Computed values

[PET-OMat-S (machine-learned potential)] AlB5P5As (Pm, monoclinic): mean atomic volume = 13 Å3/atom
[vdW-DF-C09] SrPb2Bi (P4/mmm, tetragonal), biaxial ε∥ = -0.8%, (110) plane: mean atomic volume = 31 Å3/atom
[r2SCANh] HgZnSSe (R3m, rhombohedral), biaxial ε∥ = -1.5%, (0001) plane: mean atomic volume = 24 Å3/atom
[LDA] CdZnSeTe (P3m1, trigonal), biaxial ε∥ = -1.5%, (0001) plane: mean atomic volume = 27 Å3/atom
[r²SCAN] SrCuGa (P6_3/mmc, hexagonal): mean atomic volume = 24 Å3/atom
[HISS] W2ZnO4 (Fd-3m, cubic): mean atomic volume = 11 Å3/atom
[PET-OMat-S (machine-learned potential)] Co3InN (Pm-3m, cubic): mean atomic volume = 11 Å3/atom
[GGA-PBEsol] Ca4Po3Te (Pm-3m, cubic): mean atomic volume = 33 Å3/atom
[PET-MAD-S 1.6 (machine-learned potential)] Ta2Nb2CN (P3m1, trigonal): mean atomic volume = 14 Å3/atom
[LAK] TaTiN (P-3m1): mean atomic volume = 13 Å3/atom
[PET-OMAD-S (machine-learned potential)] Mg3Zn2O5 (R-3m), +1.6% biaxial strain in the (0001) plane: mean atomic volume = 10 Å3/atom
[GGA-PBEsol] MgZnSi2Sb2P2 (C2): mean atomic volume = 24 Å3/atom
[GGA-PBEsol] In3AlN3P (Cm, monoclinic): mean atomic volume = 16 Å3/atom
[r²SCAN] LiO (dilithium peroxide) (P-62m, hexagonal), at 3 GPa: mean atomic volume = 8 Å3/atom; vs experiment: LiO (P63/mmc) at ambient pressure: volume 8.47 Å³/atom (diffraction)
[B3LYP+SOC] CsRbBr2F2 (I4mm, tetragonal), at 2 GPa: mean atomic volume = 28 Å3/atom
[PET-OMAD-S (machine-learned potential)] Ba3Zn2 (P-3m1, trigonal): mean atomic volume = 38 Å3/atom
[vdW-DF3-opt1] Ag2CdSnBr6 (R3): mean atomic volume = 28 Å3/atom
[LDA] YSeF (yttrium selenide fluoride) (P6_3/mmc, hexagonal): mean atomic volume = 17 Å3/atom; vs experiment: YSeF (Pnma): volume 21.28 Å³/atom (diffraction)
[PET-OMat-S (machine-learned potential)] Be3Hg2ZnS6 (P3m1), -1.2% biaxial strain in the (0001) plane: mean atomic volume = 19 Å3/atom
[r²SCAN] CaMg5P4 (P-3m1), +1.6% biaxial strain in the (0001) plane: mean atomic volume = 21 Å3/atom
[r²SCAN] RuRhPbO6 (P312), at 8 GPa: mean atomic volume = 11 Å3/atom
[PET-MAD-S 1.6 (machine-learned potential)] MgInAlSe4 (I-4, tetragonal), biaxial ε∥ = +1%, (110) plane: mean atomic volume = 28 Å3/atom
[LDA] BiSb3S6 (Cm, monoclinic), at 0.5 GPa: mean atomic volume = 24 Å3/atom
[GGA-PBEsol] CsGeSbI6 (P312), at 3 GPa: mean atomic volume = 39 Å3/atom
[r²SCAN] Cd3Hg3S2Se4 (P3m1, trigonal): mean atomic volume = 28 Å3/atom
[PET-OMat-S (machine-learned potential)] Sc2HfN3 (P-3m1, trigonal): mean atomic volume = 12 Å3/atom
[SevenNet-l3i5 (machine-learned potential)] V5Au (Cmmm, orthorhombic): mean atomic volume = 14 Å3/atom
[optB86b-vdW] NaLuO2 (P6_3/mmc, hexagonal), at 6 GPa: mean atomic volume = 13 Å3/atom
[r²SCAN] PbGeAs2 (I-42d, tetragonal): mean atomic volume = 27 Å3/atom
[PET-OMat-S (machine-learned potential)] In2SnS (I-42d, tetragonal), biaxial ε∥ = -0.75%, (001) plane: mean atomic volume = 32 Å3/atom
[r2SCAN+SOC] IrAl7 (Pmmm, orthorhombic): mean atomic volume = 15 Å3/atom
[r²SCAN] TiPd2Zn (I4/mmm, tetragonal): mean atomic volume = 15 Å3/atom